Relaxed structures from a DFT study of Li on Sc's site in Sc2O3 (Ia-3)

They can include metastable forms and reference structures, such as a clean host or a free molecule. Learned potentials proposed many of the starting structures, and made any amorphous part.

A periodic cell (LiO48Sc31, charge -2), relaxed in r2SCAN with forces of up to 0.13 eV/Å left:
80
Lattice="0 0 -9.8336 0 9.8336 0 9.8336 0 0" pbc="T T T"
Li 0.015 0.03 -9.801
Sc 7.393 7.038 -9.817
O 3.519 1.289 -8.894
O 6.303 3.624 -8.902
O 1.39 6.189 -8.907
O 8.365 8.493 -8.819
O 8.822 1.459 -8.497
O 0.939 3.521 -8.546
O 5.849 6.302 -8.541
O 4.013 8.444 -8.543
O 6.186 0.927 -8.443
O 3.63 3.985 -8.436
O 8.538 5.821 -8.45
O 1.333 8.826 -8.382
Sc 9.828 7.424 -7.761
Sc 4.913 2.45 -7.742
Sc 7.753 0.004 -7.423
Sc 2.093 4.917 -7.386
Sc 7.019 4.907 -7.389
Sc 2.792 9.812 -7.402
Sc 9.813 2.438 -7.04
Sc 4.926 7.387 -7.024
O 1.29 0.939 -6.316
O 8.537 3.983 -6.307
O 3.628 5.852 -6.316
O 6.209 8.899 -6.306
O 3.982 1.397 -6.206
O 5.849 3.521 -6.207
O 0.931 6.306 -6.214
O 8.905 8.441 -6.19
O 1.398 3.631 -5.852
O 6.312 6.204 -5.853
O 3.528 8.537 -5.856
O 8.443 1.295 -5.822
Sc 9.832 0 -4.921
Sc 2.449 2.093 -4.921
Sc 7.385 2.812 -4.909
Sc 4.915 4.916 -4.918
Sc 9.832 4.916 -4.92
Sc 2.445 7.021 -4.931
Sc 7.381 7.739 -4.918
Sc 4.914 9.832 -4.92
O 6.3 1.296 -3.985
O 3.518 3.629 -3.986
O 8.432 6.2 -3.988
O 1.386 8.541 -4.022
O 0.927 1.39 -3.647
O 8.899 3.527 -3.625
O 3.98 6.313 -3.632
O 5.848 8.434 -3.635
O 3.62 0.933 -3.532
O 6.202 3.979 -3.522
O 1.294 5.848 -3.535
O 8.541 8.894 -3.522
Sc 4.902 2.445 -2.814
Sc 0.02 7.393 -2.8
Sc 7.737 4.916 -2.454
Sc 7.037 0.021 -2.439
Sc 2.813 4.926 -2.45
Sc 2.077 9.826 -2.413
Sc 0.006 2.411 -2.078
Sc 4.918 7.383 -2.098
O 8.491 1.017 -1.466
O 1.294 4.013 -1.39
O 6.201 5.848 -1.403
O 1.023 8.358 -1.351
O 3.649 8.907 -1.394
O 5.818 1.39 -1.294
O 3.981 3.53 -1.297
O 8.89 6.312 -1.294
O 1.458 1.333 -1.009
O 8.441 3.646 -0.93
O 3.528 6.21 -0.937
O 6.313 8.543 -0.944
Sc 4.916 0 -0.003
Sc 7.42 2.078 -0.006
Sc 2.438 2.793 -0.021
Sc -0.001 4.917 -0.003
Sc 4.915 4.917 -0.003
Sc 2.413 7.754 0

A periodic cell (LiO48Sc31), relaxed in r2SCAN with forces of up to 0.15 eV/Å left:
80
Lattice="0 0 -9.8336 0 9.8336 0 9.8336 0 0" pbc="T T T"
Sc 0.016 4.905 -9.826
Sc 7.359 7.047 -9.815
Sc 2.639 7.599 -9.804
O 1.115 8.9 -9.077
O 3.534 1.297 -8.901
O 6.321 3.619 -8.901
O 1.419 6.212 -8.856
O 8.294 8.491 -8.785
O 8.803 1.465 -8.509
O 0.949 3.531 -8.54
O 5.825 6.301 -8.54
O 3.947 8.443 -8.494
O 6.173 0.922 -8.45
O 3.647 3.995 -8.439
O 8.547 5.838 -8.436
Sc 9.755 7.379 -7.815
Sc 4.937 2.471 -7.746
Sc 7.735 0.015 -7.405
Sc 2.877 0.073 -7.373
Sc 2.112 4.916 -7.363
Sc 7.025 4.897 -7.377
Sc 9.808 2.429 -7.06
Sc 4.928 7.364 -6.993
O 1.283 0.831 -6.395
O 8.543 3.966 -6.315
O 3.625 5.868 -6.289
O 6.203 8.896 -6.297
O 3.97 1.374 -6.227
O 5.859 3.512 -6.206
O 0.93 6.333 -6.212
O 8.948 8.438 -6.2
O 1.391 3.6 -5.861
O 6.326 6.197 -5.852
O 8.484 1.273 -5.794
O 3.485 8.562 -5.839
Sc 2.449 2.1 -4.921
Sc 7.396 2.796 -4.907
Sc 0.009 4.901 -4.943
Sc 4.923 4.907 -4.922
Sc 2.438 7.036 -4.891
Sc 7.39 7.738 -4.943
Sc 0.011 9.815 -4.886
Sc 4.927 9.815 -4.897
O 6.301 1.281 -3.984
O 3.527 3.606 -4.005
O 8.456 6.214 -3.968
O 0.952 1.397 -3.676
O 5.864 8.427 -3.651
O 1.397 8.517 -3.743
O 8.902 3.537 -3.633
O 3.971 6.294 -3.643
O 3.625 0.932 -3.516
O 6.212 3.974 -3.521
O 1.274 5.84 -3.533
O 8.55 8.864 -3.519
Sc 4.921 2.45 -2.815
Sc 9.761 7.311 -2.818
Sc 2.81 4.885 -2.482
Sc 7.05 0.017 -2.445
Sc 2.148 0.083 -2.371
Sc 7.731 4.896 -2.446
Sc 0.013 2.445 -2.104
Sc 4.952 7.358 -2.148
O 8.505 1.031 -1.48
O 1.294 4.048 -1.378
O 6.22 5.849 -1.404
O 3.636 8.835 -1.39
O 5.816 1.372 -1.294
O 3.985 3.514 -1.306
O 8.917 6.339 -1.273
O 1.467 1.398 -1.037
O 3.569 6.148 -0.981
O 6.301 8.541 -0.96
O 8.452 3.662 -0.928
O 0.968 8.55 -0.733
Sc 4.934 0.008 -0.016
Li 9.631 0.261 -0.028
Sc 7.41 2.093 -0.017
Sc 2.445 2.816 -0.016
Sc 4.95 4.876 -0.017

A periodic cell (LiO48Sc31, charge +2), relaxed in r2SCAN with forces of up to 0.32 eV/Å left:
80
Lattice="0 0 -9.8336 0 9.8336 0 9.8336 0 0" pbc="T T T"
Sc 0.015 4.884 -9.814
Sc 7.389 2.095 -9.747
Sc 2.649 7.65 -9.659
Li 0.492 0.458 -9.357
O 8.465 8.688 -9.191
O 3.525 1.272 -8.901
O 6.346 3.619 -8.889
O 1.426 6.154 -8.919
O 0.963 3.503 -8.557
O 5.862 6.297 -8.567
O 8.851 1.472 -8.469
O 8.55 5.949 -8.478
O 4.079 8.441 -8.514
O 1.394 8.806 -8.488
O 6.189 0.92 -8.443
O 3.655 3.965 -8.448
Sc 0.104 7.376 -7.755
Sc 4.924 2.46 -7.715
Sc 7.764 0.095 -7.362
Sc 2.145 4.892 -7.378
Sc 7.056 4.925 -7.385
Sc 2.822 9.824 -7.371
Sc 0.013 2.466 -7.02
Sc 4.952 7.355 -7.001
O 1.3 0.91 -6.326
O 8.567 3.984 -6.326
O 3.638 5.861 -6.305
O 8.901 8.465 -6.325
O 6.228 8.904 -6.328
O 3.99 1.392 -6.213
O 5.88 3.524 -6.215
O 0.962 6.334 -6.221
O 1.428 3.632 -5.867
O 6.33 6.2 -5.872
O 8.471 1.275 -5.812
O 3.514 8.547 -5.834
Sc 4.939 0.004 -4.959
Sc 2.486 2.127 -4.952
Sc 7.373 7.735 -4.988
Sc 7.394 2.804 -4.926
Sc 0.031 4.885 -4.948
Sc 4.931 4.902 -4.933
Sc 2.47 7.027 -4.896
Sc 0.029 9.829 -4.917
O 6.331 1.267 -3.991
O 3.555 3.616 -3.986
O 8.445 6.189 -4.017
O 1.378 8.521 -3.759
O 0.959 1.405 -3.672
O 5.829 8.406 -3.662
O 8.932 3.503 -3.639
O 3.965 6.279 -3.635
O 8.524 8.878 -3.572
O 3.673 0.95 -3.531
O 6.239 3.967 -3.539
O 1.278 5.833 -3.539
Sc 9.726 7.274 -2.911
Sc 4.968 2.466 -2.814
Sc 2.204 0.125 -2.501
Sc 7.753 4.846 -2.479
Sc 2.819 4.888 -2.475
Sc 6.944 9.743 -2.521
Sc 0.1 2.463 -2.099
Sc 4.877 7.329 -2.126
O 1.292 3.972 -1.407
O 6.236 5.82 -1.421
O 5.92 1.367 -1.311
O 3.996 3.492 -1.3
O 8.963 6.303 -1.313
O 3.463 8.816 -1.341
O 8.479 0.577 -1.16
O 1.438 1.286 -1.014
O 8.477 3.516 -0.978
O 6.219 8.495 -0.972
O 3.559 6.155 -0.937
O 9.124 9.213 -0.591
Sc 7.323 6.973 -0.077
Sc 4.921 0.026 -0.013
Sc 2.484 2.787 -0.015
Sc 4.942 4.865 -0.011

A periodic cell (LiO48Sc31, charge +2, atomic moments summing to 1.7 μB), relaxed in r2SCAN with forces of up to 0.36 eV/Å left:
80
Lattice="0 0 -9.8336 0 9.8336 0 9.8336 0 0" pbc="T T T"
Sc 0.024 4.894 -9.805
Sc 7.383 2.117 -9.739
Sc 2.649 7.649 -9.657
Li 0.357 0.352 -9.363
O 3.539 1.265 -8.911
O 6.345 3.614 -8.886
O 1.43 6.163 -8.904
O 8.364 8.515 -8.821
O 0.962 3.505 -8.554
O 5.859 6.286 -8.553
O 8.842 1.433 -8.501
O 8.56 5.872 -8.46
O 4.08 8.439 -8.514
O 1.372 8.814 -8.523
O 6.188 0.928 -8.434
O 3.653 3.961 -8.44
Sc 0.071 7.39 -7.758
Sc 4.918 2.457 -7.713
Sc 7.741 0.053 -7.352
Sc 2.141 4.896 -7.371
Sc 7.049 4.914 -7.375
Sc 2.808 9.823 -7.39
Sc 0.008 2.454 -7.032
Sc 4.948 7.346 -6.996
O 1.296 0.907 -6.332
O 8.562 3.972 -6.321
O 3.639 5.857 -6.295
O 6.211 8.892 -6.312
O 3.977 1.387 -6.222
O 5.875 3.514 -6.208
O 0.964 6.33 -6.209
O 8.924 8.441 -6.235
O 1.418 3.625 -5.868
O 6.329 6.189 -5.861
O 8.481 1.281 -5.812
O 3.492 8.545 -5.846
Sc 4.909 0 -4.969
Sc 2.488 2.127 -4.958
Sc 0.026 4.9 -4.958
Sc 7.372 7.723 -4.984
Sc 0.026 0.002 -4.919
Sc 7.399 2.803 -4.928
Sc 4.932 4.9 -4.927
Sc 2.465 7.028 -4.89
O 6.313 1.264 -4.012
O 3.555 3.615 -3.982
O 8.433 6.188 -3.998
O 0.979 1.42 -3.672
O 5.806 8.409 -3.659
O 1.376 8.53 -3.744
O 8.933 3.52 -3.645
O 3.976 6.286 -3.627
O 8.494 8.89 -3.583
O 3.674 0.952 -3.523
O 6.241 3.965 -3.531
O 1.277 5.838 -3.527
Sc 9.719 7.296 -2.91
Sc 4.969 2.466 -2.812
Sc 6.911 9.731 -2.572
Sc 2.2 0.134 -2.484
Sc 2.836 4.898 -2.472
Sc 7.743 4.86 -2.467
Sc 0.141 2.534 -2.145
Sc 4.89 7.322 -2.106
O 8.657 0.708 -1.352
O 1.321 3.994 -1.396
O 6.242 5.825 -1.405
O 5.982 1.362 -1.314
O 4.006 3.478 -1.293
O 8.976 6.347 -1.289
O 3.482 8.822 -1.337
O 9.164 9.349 -1.055
O 1.413 1.285 -0.993
O 8.493 3.521 -0.982
O 6.262 8.51 -0.976
O 3.563 6.154 -0.929
Sc 4.946 0.015 0
Sc 2.479 2.776 -0.001
Sc 4.942 4.869 -0.004
Sc 7.352 6.992 -0.02

A periodic cell (LiO48Sc31, charge +4), relaxed in r2SCAN with forces of up to 0.35 eV/Å left:
80
Lattice="0 0 -9.8336 0 9.8336 0 9.8336 0 0" pbc="T T T"
Sc 7.366 2.119 -9.753
Sc 0.012 4.894 -9.814
Sc 2.643 7.644 -9.66
Li 0.544 0.493 -9.296
O 8.466 8.704 -9.209
O 3.507 1.266 -8.909
O 6.337 3.623 -8.886
O 1.427 6.146 -8.915
O 0.961 3.49 -8.562
O 5.86 6.294 -8.572
O 8.846 1.47 -8.479
O 8.552 5.951 -8.477
O 4.076 8.44 -8.518
O 1.385 8.804 -8.483
O 6.178 0.926 -8.44
O 3.65 3.96 -8.444
Sc 4.92 2.464 -7.708
Sc 0.108 7.369 -7.742
Sc 2.151 4.898 -7.377
Sc 7.06 4.929 -7.385
Sc 2.816 9.812 -7.367
Sc 7.74 0.095 -7.347
Sc 0.017 2.475 -7.018
Sc 4.954 7.354 -7.01
O 1.294 0.917 -6.333
O 8.57 3.984 -6.327
O 3.64 5.861 -6.31
O 8.894 8.467 -6.33
O 6.226 8.904 -6.326
O 3.983 1.394 -6.218
O 5.879 3.521 -6.211
O 0.967 6.337 -6.211
O 1.428 3.634 -5.874
O 6.333 6.197 -5.875
O 8.466 1.279 -5.828
O 3.515 8.546 -5.833
Sc 4.931 0.007 -4.966
Sc 2.487 2.128 -4.954
Sc 0.025 4.896 -4.952
Sc 7.38 7.722 -4.991
Sc 7.392 2.803 -4.929
Sc 4.937 4.904 -4.937
Sc 2.475 7.037 -4.901
Sc 0.029 9.82 -4.92
O 6.332 1.263 -3.999
O 3.543 3.627 -3.988
O 8.447 6.187 -4.016
O 1.374 8.523 -3.764
O 0.952 1.404 -3.671
O 5.825 8.407 -3.659
O 8.936 3.504 -3.645
O 3.976 6.286 -3.642
O 8.521 8.884 -3.567
O 3.671 0.961 -3.534
O 6.238 3.963 -3.535
O 1.281 5.833 -3.53
Sc 9.727 7.27 -2.908
Sc 4.97 2.465 -2.809
Sc 2.216 0.113 -2.498
Sc 7.751 4.848 -2.482
Sc 2.819 4.896 -2.475
Sc 6.945 9.736 -2.537
Sc 0.106 2.483 -2.116
Sc 4.872 7.332 -2.124
O 1.296 3.975 -1.411
O 6.23 5.82 -1.424
O 5.933 1.365 -1.314
O 3.996 3.487 -1.3
O 8.957 6.301 -1.31
O 3.475 8.817 -1.341
O 8.495 0.516 -1.119
O 1.438 1.285 -1.014
O 8.478 3.504 -0.985
O 6.246 8.492 -0.977
O 3.554 6.155 -0.943
O 9.135 9.207 -0.558
Sc 7.32 6.951 -0.081
Sc 4.92 0.017 -0.013
Sc 2.486 2.79 -0.02
Sc 4.934 4.873 -0.009

A periodic cell (LiO48Sc31, charge -1, atomic moments summing to 0.9 μB), relaxed in r2SCAN:
80
Lattice="0 0 -9.8336 0 9.8336 0 9.8336 0 0" pbc="T T T"
Li 0.038 0.049 -9.81
Sc 4.917 0.006 -9.83
Sc 7.417 2.087 -9.827
Sc 0.004 4.917 -9.831
Sc 7.378 7.035 -9.824
Sc 2.43 7.745 -9.816
O 3.522 1.29 -8.894
O 6.305 3.622 -8.9
O 1.394 6.188 -8.905
O 8.358 8.499 -8.815
O 8.827 1.451 -8.507
O 0.938 3.525 -8.547
O 5.851 6.301 -8.542
O 4.013 8.446 -8.544
O 6.185 0.929 -8.44
O 3.63 3.979 -8.438
O 8.54 5.837 -8.445
O 1.322 8.832 -8.392
Sc 4.913 2.453 -7.729
Sc 0.008 7.419 -7.749
Sc 7.744 0.022 -7.406
Sc 2.102 4.914 -7.382
Sc 7.022 4.903 -7.383
Sc 2.786 9.818 -7.399
Sc 9.817 2.44 -7.047
Sc 4.927 7.383 -7.023
O 1.287 0.94 -6.311
O 8.541 3.977 -6.308
O 3.628 5.857 -6.315
O 6.211 8.9 -6.305
O 3.975 1.396 -6.203
O 5.854 3.522 -6.202
O 0.931 6.308 -6.213
O 8.902 8.441 -6.192
O 1.395 3.631 -5.857
O 6.313 6.201 -5.857
O 3.524 8.544 -5.859
O 8.448 1.291 -5.82
Sc 0.002 0.007 -4.915
Sc 2.451 2.106 -4.918
Sc 7.381 2.808 -4.906
Sc 4.916 4.919 -4.918
Sc 9.832 4.914 -4.922
Sc 2.451 7.025 -4.931
Sc 7.375 7.729 -4.917
Sc 4.914 9.832 -4.92
O 6.3 1.291 -3.981
O 3.52 3.632 -3.979
O 8.433 6.201 -3.983
O 1.389 8.542 -3.994
O 0.926 1.395 -3.647
O 8.898 3.53 -3.625
O 3.976 6.313 -3.633
O 5.852 8.436 -3.634
O 3.621 0.934 -3.529
O 6.201 3.977 -3.523
O 1.289 5.854 -3.535
O 8.546 8.889 -3.526
Sc 4.905 2.451 -2.81
Sc 0.007 7.379 -2.799
Sc 7.038 0.013 -2.451
Sc 2.807 4.929 -2.453
Sc 7.727 4.916 -2.458
Sc 2.086 0.013 -2.416
Sc 0.016 2.429 -2.088
Sc 4.919 7.377 -2.108
O 8.503 1.014 -1.464
O 1.29 4.015 -1.387
O 6.199 5.851 -1.401
O 3.644 8.902 -1.396
O 5.835 1.389 -1.292
O 3.974 3.528 -1.293
O 8.889 6.31 -1.287
O 1.02 8.362 -1.337
O 1.446 1.327 -1.002
O 8.438 3.644 -0.933
O 3.53 6.212 -0.936
O 6.309 8.547 -0.944
Sc 2.436 2.789 -0.017
Sc 4.914 4.913 -0.002

A periodic cell (LiO48Sc31, charge +1, atomic moments summing to 0.9 μB), relaxed in r2SCAN with forces of up to 0.44 eV/Å left:
80
Lattice="0 0 -9.8336 0 9.8336 0 9.8336 0 0" pbc="T T T"
Li 9.4 0.215 -9.814
Sc 2.469 2.815 -9.828
Sc 7.371 7.059 -9.826
Sc 2.677 7.603 -9.754
O 3.508 1.282 -8.909
O 6.308 3.62 -8.91
O 1.396 6.241 -8.887
O 8.336 8.505 -8.804
O 0.952 3.536 -8.562
O 5.839 6.3 -8.556
O 1.228 8.951 -8.636
O 6.165 0.922 -8.463
O 8.778 1.481 -8.518
O 3.64 3.988 -8.455
O 8.544 5.819 -8.466
O 4 8.443 -8.508
Sc 9.731 7.344 -7.758
Sc 4.933 2.466 -7.747
Sc 7.734 0.017 -7.409
Sc 2.871 0.054 -7.356
Sc 2.109 4.92 -7.384
Sc 7.024 4.89 -7.394
Sc 9.812 2.423 -7.078
Sc 4.941 7.354 -7.006
O 1.296 0.86 -6.355
O 8.547 3.955 -6.332
O 3.623 5.863 -6.308
O 6.208 8.892 -6.312
O 3.982 1.382 -6.233
O 5.858 3.511 -6.218
O 0.926 6.317 -6.215
O 8.935 8.435 -6.189
O 1.402 3.605 -5.893
O 6.324 6.193 -5.869
O 8.486 1.269 -5.81
O 3.495 8.553 -5.841
Sc 2.459 2.12 -4.955
Sc 0.014 4.866 -4.963
Sc 7.368 7.737 -4.952
Sc 7.39 2.789 -4.931
Sc 4.921 4.905 -4.938
Sc 2.455 7.017 -4.905
Sc 0.002 9.827 -4.897
Sc 4.949 9.824 -4.93
O 6.31 1.281 -3.995
O 3.535 3.612 -4.007
O 8.439 6.184 -4.014
O 0.977 1.406 -3.668
O 5.848 8.428 -3.657
O 1.402 8.505 -3.747
O 8.895 3.515 -3.646
O 1.276 5.808 -3.55
O 3.968 6.283 -3.642
O 3.653 0.947 -3.548
O 6.218 3.98 -3.537
O 8.542 8.857 -3.53
Sc 9.741 7.268 -2.921
Sc 4.943 2.466 -2.829
Sc 7.035 0.009 -2.461
Sc 2.218 0.086 -2.495
Sc 2.809 4.87 -2.488
Sc 7.723 4.897 -2.469
Sc 4.941 7.351 -2.153
Sc 9.797 2.429 -2.131
O 8.485 1.022 -1.479
O 1.294 3.945 -1.408
O 6.234 5.857 -1.414
O 3.58 8.812 -1.396
O 5.806 1.373 -1.309
O 3.985 3.509 -1.31
O 8.979 6.396 -1.292
O 1.468 1.311 -1.04
O 8.439 3.677 -0.951
O 3.556 6.151 -0.966
O 6.285 8.541 -0.967
O 1.023 8.886 -0.227
Sc 4.934 0.012 -0.023
Sc 7.381 2.113 -0.027
Sc 0.019 4.903 -0.018
Sc 4.958 4.881 -0.026

A periodic cell (LiO48Sc31, charge +3, atomic moments summing to 0.9 μB), relaxed in r2SCAN with forces of up to 0.27 eV/Å left:
80
Lattice="0 0 -9.8336 0 9.8336 0 9.8336 0 0" pbc="T T T"
Sc 0.021 4.89 -9.815
Sc 7.351 2.124 -9.736
Sc 2.649 7.65 -9.659
Li 0.528 0.491 -9.334
O 8.496 8.713 -9.227
O 3.521 1.267 -8.91
O 6.338 3.629 -8.882
O 1.43 6.156 -8.915
O 0.956 3.5 -8.559
O 5.852 6.293 -8.567
O 8.857 1.442 -8.49
O 8.548 5.963 -8.477
O 4.075 8.444 -8.515
O 1.367 8.821 -8.516
O 6.187 0.927 -8.436
O 3.647 3.96 -8.447
Sc 4.909 2.464 -7.709
Sc 0.12 7.364 -7.742
Sc 2.153 4.893 -7.376
Sc 7.051 4.932 -7.376
Sc 2.821 9.82 -7.376
Sc 7.735 0.115 -7.321
Sc 0.029 2.475 -7.018
Sc 4.945 7.353 -6.998
O 1.297 0.91 -6.332
O 8.57 3.983 -6.338
O 3.639 5.862 -6.306
O 8.891 8.469 -6.337
O 6.219 8.906 -6.324
O 3.985 1.389 -6.218
O 5.88 3.525 -6.215
O 0.968 6.339 -6.211
O 1.427 3.629 -5.875
O 6.329 6.2 -5.866
O 8.471 1.287 -5.822
O 3.506 8.546 -5.838
Sc 4.921 0.01 -4.965
Sc 2.494 2.126 -4.956
Sc 0.03 4.889 -4.957
Sc 7.37 7.728 -4.994
Sc 0.034 0.002 -4.923
Sc 7.391 2.814 -4.932
Sc 4.929 4.901 -4.935
Sc 2.478 7.027 -4.891
O 6.333 1.265 -4.001
O 3.552 3.618 -3.988
O 8.439 6.188 -4.023
O 1.375 8.521 -3.754
O 0.964 1.406 -3.675
O 5.823 8.405 -3.654
O 8.937 3.509 -3.649
O 3.979 6.287 -3.633
O 8.527 8.893 -3.555
O 3.677 0.958 -3.528
O 6.237 3.968 -3.542
O 1.28 5.825 -3.539
Sc 9.732 7.262 -2.926
Sc 4.972 2.468 -2.817
Sc 2.207 0.13 -2.501
Sc 7.75 4.839 -2.493
Sc 2.83 4.891 -2.479
Sc 6.923 9.733 -2.55
Sc 0.131 2.506 -2.126
Sc 4.867 7.326 -2.119
O 1.305 3.985 -1.401
O 6.23 5.807 -1.424
O 5.96 1.364 -1.315
O 3.995 3.478 -1.3
O 8.958 6.313 -1.309
O 3.475 8.823 -1.342
O 8.52 0.494 -1.071
O 1.402 1.271 -1.004
O 8.482 3.495 -0.986
O 6.253 8.494 -0.964
O 3.554 6.155 -0.937
O 9.113 9.18 -0.572
Sc 7.299 6.924 -0.082
Sc 4.92 0.025 -0.005
Sc 2.484 2.786 -0.013
Sc 4.92 4.864 -0.004

A periodic cell (LiO48Sc31, charge -2), relaxed in r2SCAN:
80
Lattice="0 0 -9.8336 0 9.8336 0 9.8336 0 0" pbc="T T T"
Sc 2.477 2.797 -9.827
Sc 4.914 4.923 -9.826
Sc 7.367 7.023 -9.831
Sc 2.467 7.762 -9.782
Sc 0.03 9.821 -9.803
Sc 4.873 9.825 -9.783
O 3.597 1.358 -8.999
O 6.304 3.621 -8.902
O 1.4 6.189 -8.902
O 8.417 8.544 -8.896
O 4.019 8.38 -8.585
O 8.893 1.393 -8.547
O 0.934 3.523 -8.548
O 5.87 6.294 -8.541
O 1.251 8.859 -8.47
O 6.217 0.929 -8.438
O 3.622 3.999 -8.443
O 8.55 5.851 -8.449
Sc 4.875 2.411 -7.729
Sc 0.023 7.4 -7.737
Sc 7.728 0 -7.378
Sc 2.101 4.917 -7.378
Sc 7.018 4.917 -7.377
Li 2.729 9.812 -7.371
Sc 0.022 2.434 -7.021
Sc 4.874 7.422 -7.023
O 1.251 0.975 -6.282
O 8.551 3.984 -6.304
O 3.621 5.834 -6.314
O 6.217 8.902 -6.319
O 4.024 1.458 -6.163
O 5.871 3.543 -6.213
O 0.935 6.312 -6.208
O 8.892 8.44 -6.209
O 8.419 1.29 -5.86
O 1.398 3.644 -5.853
O 6.306 6.213 -5.853
O 3.593 8.482 -5.76
Sc 0.03 0.01 -4.95
Sc 4.876 0.01 -4.971
Sc 2.468 2.074 -4.974
Sc 7.365 2.809 -4.926
Sc 0.005 4.921 -4.921
Sc 4.912 4.912 -4.931
Sc 2.478 7.037 -4.931
Sc 7.363 7.737 -4.918
O 6.313 1.296 -3.972
O 3.522 3.628 -3.98
O 8.434 6.206 -3.982
O 1.386 8.541 -3.978
O 0.929 1.386 -3.617
O 8.893 3.525 -3.63
O 3.984 6.296 -3.621
O 5.859 8.444 -3.628
O 3.619 0.936 -3.519
O 6.205 3.981 -3.526
O 1.284 5.858 -3.52
O 8.54 8.895 -3.528
Sc 4.912 2.445 -2.816
Sc 9.83 7.388 -2.816
Sc 2.097 0.002 -2.461
Sc 7.016 0.001 -2.459
Sc 2.809 4.916 -2.461
Sc 7.726 4.917 -2.461
Sc 9.831 2.446 -2.107
Sc 4.911 7.39 -2.105
O 8.542 0.94 -1.393
O 1.282 3.977 -1.402
O 6.205 5.853 -1.397
O 3.617 8.898 -1.403
O 5.859 1.391 -1.293
O 3.984 3.539 -1.3
O 8.893 6.308 -1.293
O 0.929 8.448 -1.306
O 1.384 1.291 -0.94
O 8.435 3.628 -0.941
O 3.52 6.208 -0.941
O 6.312 8.537 -0.948
Sc 7.364 2.097 -0.003
Sc 0.003 4.915 0

A periodic cell (LiO48Sc31), relaxed in r2SCAN with forces of up to 0.12 eV/Å left:
80
Lattice="0 0 -9.8336 0 9.8336 0 9.8336 0 0" pbc="T T T"
Sc 4.884 0.001 -9.79
Sc 4.938 4.916 -9.821
Sc 7.375 7.041 -9.823
O 3.602 1.362 -9.015
O 6.297 3.626 -8.898
O 8.482 8.552 -8.892
O 1.385 6.332 -8.845
O 8.839 1.442 -8.578
O 0.926 3.568 -8.569
O 3.949 8.399 -8.577
O 3.615 4.01 -8.453
O 5.867 6.311 -8.542
O 6.208 0.929 -8.431
O 8.551 5.859 -8.422
O 1.089 9.335 -7.95
Sc 4.864 2.415 -7.727
Sc 9.787 7.355 -7.654
Sc 7.725 -0.001 -7.377
Sc 2.105 4.917 -7.378
Sc 7.001 4.916 -7.376
Li 2.971 9.827 -7.355
Sc 9.786 2.479 -7.099
Sc 4.863 7.417 -7.024
O 1.093 0.488 -6.804
O 8.551 3.973 -6.329
O 3.615 5.822 -6.3
O 6.208 8.903 -6.32
O 3.945 1.433 -6.174
O 5.866 3.523 -6.209
O 0.925 6.264 -6.184
O 8.837 8.39 -6.174
O 8.485 1.281 -5.861
O 1.385 3.501 -5.909
O 6.298 6.206 -5.854
O 3.599 8.476 -5.74
Sc 4.887 0 -4.961
Sc 2.567 2.148 -4.884
Sc 7.373 2.791 -4.93
Sc 0.009 4.889 -4.904
Sc 4.939 4.919 -4.931
Sc 2.487 7.024 -4.914
Sc 7.343 7.702 -4.903
Sc 9.81 9.753 -4.911
O 6.33 1.288 -3.978
O 3.535 3.631 -3.976
O 8.463 6.196 -3.971
O 1.386 8.523 -3.93
O 0.957 1.372 -3.754
O 8.895 3.511 -3.641
O 3.996 6.288 -3.619
O 5.872 8.45 -3.625
O 3.647 0.958 -3.486
O 6.221 3.977 -3.527
O 1.292 5.838 -3.511
O 8.561 8.882 -3.515
Sc 4.956 2.451 -2.789
Sc 0.015 7.361 -2.775
Sc 2.122 0.001 -2.46
Sc 7.021 0 -2.458
Sc 2.824 4.916 -2.459
Sc 7.73 4.917 -2.459
Sc 0.015 2.473 -2.144
Sc 4.954 7.383 -2.129
O 8.562 0.952 -1.404
O 1.291 3.996 -1.408
O 6.22 5.856 -1.392
O 3.645 8.878 -1.432
O 5.873 1.385 -1.293
O 3.996 3.547 -1.3
O 8.896 6.321 -1.279
O 0.958 8.461 -1.165
O 1.384 1.309 -0.991
O 8.462 3.637 -0.949
O 3.533 6.204 -0.944
O 6.329 8.544 -0.94
Sc 9.81 0.08 -0.007
Sc 7.343 2.131 -0.014
Sc 2.486 2.808 -0.007
Sc 0.008 4.944 -0.013
Sc 2.568 7.688 -0.03
